Computed values

Within r2SCAN, tetragonal Au2Ba4CaO8 in I4/mmm is found to have a V/N of 16.7 Å^3/atom.

tetragonal BiGdSr in I4/mmm was studied in r2SCAN+rVV10, where its V/N equals 34.5 Å^3/atom.

Within r2SCAN+rVV10, monoclinic NpSe3 in P21/m is found to have a V/N of 27.1 Å^3/atom.

Within r2SCAN, quadruple perovskite Cu3Mn4O12Y is found to have a V/N of 9.5 Å^3/atom. In the lab, Cu3Mn4O12Y (Im-3) shows a volume of 9.63 Å³/atom (diffraction).

orthorhombic Ca3La3Pt4 in Amm2 was studied in r2SCAN+rVV10, where its V/N equals 25.8 Å^3/atom.

Within r2SCAN, hexagonal C6Mn2Tb3 in P63/m is found to have a V/N of 13.0 Å^3/atom.

rhombohedral Sb2Sn3Te6 in R-3m (no spin) was studied in r2SCAN+rVV10, where its V/N equals 32.5 Å^3/atom.

BiScO3 in R3c was studied in r2SCAN, where its V/N equals 13.8 Å^3/atom. In the lab, BiScO3 (C2) shows a volume of 13.73 Å³/atom (diffraction).

rhombohedral HfMg2Sc2 in R-3m was studied in r2SCAN, where its V/N equals 23.5 Å^3/atom.

triclinic Cd31MnSe32 in P-1 was studied in r2SCAN, where its V/N equals 23.0 Å^3/atom.

rhombohedral Al4LaSr in R-3m was studied in r2SCAN, where its V/N equals 22.8 Å^3/atom.

NiGa35N36 in P3m1 was studied in r2SCAN, where its V/N equals 11.4 Å^3/atom.